DFT results

Co<sub>3</sub>NiSi<sub>8</sub> (cobalt nickel silicide) (Cmmm), at 8 GPa
functional: PBE
length of lattice vector a: 7.500 angstrom
unit cell dimension b: 10.59 angstrom
lattice constant c: 3.737 angstrom
theoretical density: 5.149 g cm⁻³
average nearest-neighbor distance ⟨d<sub>NN</sub>⟩: 2.282 angstrom
shortest Ni nearest-neighbour distance: 2.308 angstrom

rock-salt LaAs (Fm-3m)
functional: PET-OMAD-S (machine-learned potential)
remark: without LO-TO splitting
highest phonon wavenumber at q = 0 (without LO–TO splitting): 110 cm-1

B<sub>4</sub>NPAs<sub>2</sub> (P-42m)
functional: PET-OMat-S (machine-learned potential)
lowest q = 0 optical phonon frequency ν<sub>opt</sub> (minus sign if imaginary): 203.6 cm-1

LiMgP (lithium magnesium phosphide) (P4/nmm)
functional: PBE+D3(BJ)
cell volume per atom: 15.1 Å³/atom

ZrSiGe<sub>2</sub> (P3m1)
functional: LAK
remark: doubtful: it includes the strain energy of another functional's geometry
formation enthalpy: 0.21 eV per atom

fcc niobium dihydride
functional: WC
cell volume per atom: 7.7 Å³/atom
experimental value: volume 7.92 Å³/atom (diffraction)

Ag2HgSiTe4 (I-42m)
functional: PBEsol
theoretical density: 6.435 g cm⁻³
average nearest-neighbor distance ⟨d<sub>NN</sub>⟩: 2.634 angstrom
length of lattice vector a: 6.292 angstrom
lattice constant c: 12.45 angstrom
⟨d⟩ from the Ag site to its 4 NNs: 2.731 angstrom

intermetallic Ru<sub>5</sub>Rh (P-3m1), +1.2% biaxial strain in the (0001) plane
functional: PET-OMat-S (machine-learned potential)
cell volume per atom: 14.0 Å³/atom

KLiTa2O6 (R32)
functional: PBEsol
cell volume per atom: 11.9 Å³/atom

BiSbS<sub>2</sub> (P3m1)
functional: PET-OMat-S+D3(BJ) (machine-learned potential)
bulk modulus K: 39 GPa

TaSe<sub>2</sub> (tantalum(IV) selenide), atomically thin sheet, +3% uniaxial strain along a shortest lattice vector, other dimensions held
functional: LDA
work function Φ: 5.70 eV

ordered Sn<sub>0.2</sub>Ge<sub>0.4</sub>Si<sub>0.4</sub> (Cm)
functional: MACE-MPA-0 (machine-learned potential)
lowest q = 0 optical phonon frequency ν<sub>opt</sub> (minus sign if imaginary): 63.88 cm-1

intermetallic CrVPt<sub>2</sub>Cd<sub>2</sub> (R3m)
functional: PET-OMat-S (machine-learned potential)
remark: not the ground state
formation enthalpy: 0.18 eV per atom

TiSnS4 (Imma), -1% uniaxial strain along [001]
functional: PBE
E(ε) − E(0): 0.340 meV atom⁻¹
uniaxial normal stress (compression negative): -0.421 GPa

Sn<sub>3</sub>Si<sub>3</sub>CGe<sub>5</sub> (P3m1)
functional: LDA
DOS within ~0.4 eV of E<sub>F</sub>: 0.120 states/eV per atom

B2 MnHg
functional: PBE
cell volume per atom: 18.1 Å³/atom
experimental value: volume 18.21 Å³/atom (diffraction)